Calculated properties

Q: What does DFT-r2SCAN give for NaCl-type terbium mononitride?
A: The V/N is 14.7 Å3/atom.
In the lab, it shows a volume of 15.01 Å³/atom (diffraction).

Task: estimate the PET-MAD-S 1.6 (machine-learned potential) result for monoclinic InAlGaP3 (space group Cm).
Answer: V/N 22.1 Å3/atom

Task: estimate the SevenNet-0 (machine-learned potential) result for tetragonal BaZr3O6 (space group P4/mmm).
Answer: V/N 14.6 Å3/atom

Q: What does DFT-PBEsol give for Os (space group P63/mmc)?
A: The V/N is 13.9 Å3/atom.
Experiment gives it a volume of 13.98 Å³/atom (diffraction).

Q: What does GFN1-xTB (tight binding) give for trigonal ordered Ge0.625Si0.375 (space group P3m1)?
A: The V/N is 23.3 Å3/atom.

Q: What does DFT-r2SCAN give for orthorhombic HfTa2NbO8 (space group Imm2) (+0.8% biaxial strain parallel to (100))?
A: The V/N is 12.1 Å3/atom.

Q: What does DFT-PBEsol give for zinc-blende ZnTe (+1% biaxial strain parallel to (110))?
A: The V/N is 28.3 Å3/atom.
In experiments on unstrained ZnTe (F-43m), the volume is 28.22 Å³/atom (diffraction).

Task: estimate the DFT-PBE result for rock-salt titanium mononitride (space group Fm-3m) (+3% biaxial strain parallel to (110)).
Answer: V/N 10.0 Å3/atom
In the lab, unstrained TiN (Fm-3m) shows a volume of 9.51 Å³/atom (diffraction).